Calculated properties

compound; space group; case; experiment; functional; remark; result
ZrSnO4; #31; same cell size and shape as TiSnO4; -; DFT-PBEsol; -; "mean distance to the nearest neighbour 2.020 Å; mean distance from the Zr site to its 6 nearest neighbours 2.040 Å"
W5Ge3Si7; #42; uniaxial strain ε = -2% along [100]; -; PET-MAD-S 1.6 (machine-learned potential); -; "energy relative to the unstrained cell 7.539 meV/atom; uniaxial stress, positive in tension -8.888 GPa"
GaAlAsSb; #156; -; -; PBE+D3(BJ); -; volume 26 Å³ per atom
GeSi4C5; #82; -; -; MACE-MPA-0 (machine-learned potential); -; lowest optical phonon at the zone centre (negative if imaginary) 259.3 cm⁻¹
TiSiN2O; #9; biaxially strained by +2.4% in the (001) plane; -; LAK; -; computed band gap 2.9 eV
Cs2YAsSe; #187; -; -; DFT (LDA); -; volume 39 Å³ per atom
calcite-type LuBO3; -; biaxially strained by -1% in the (0001) plane; unstrained LuBO3 (R-3c): volume = 11.31 Å³/atom (diffraction); DFT-r2SCAN; -; volume 11 Å³ per atom
NaMnF4; #14; -; ordered moment = 3.52 μB (for Mn, 4 K, neutron powder diffraction); DFT-r2SCAN; -; largest spin moment on one atom 3.780 μB
SnSi2Ge3; C2221; -; -; DFT-PBEsol; -; energy of formation 0.0 eV per atom
CdZn5S6; #156; (0001) plane strained biaxially by +3%, remaining dimensions unchanged; -; HSE06@PBE; -; computed band gap 2.4 eV
In2BPSb2; #12; -; -; DFT-PBE; -; mean distance from the B site to its 2 nearest neighbours 1.759 Å
ZrSiC2; #186; -; -; PET-OMAD-S (machine-learned potential); without LO-TO splitting; top optical phonon 781 cm⁻¹
willemite-II Si3N4; I-43d; +3% biaxial strain in the (001) plane; unstrained Si3N4 (P63/m): volume = 10.39 Å³/atom (200 K, diffraction); DFT-PBE; -; volume 10 Å³ per atom
GaBP2; #156; biaxially strained by -1.6% in the (0001) plane; -; DFT-PBEsol; -; strain normal to the (0001) plane 0.438 %
YInN2; #129; -; -; DFT-PBE; -; volume 14 Å³ per atom
W2Se3Te; #156; biaxially strained by +1% in the (0001) plane; -; DFT (LDA); -; computed smallest direct gap 0.982 eV